Benchmark for C6H6N4O4 (P-1)

Volume: experiment: 9.46 Å³/atom (295 K, diffraction) | calculated: r2SCAN+rVV10 8.77 Å³/atom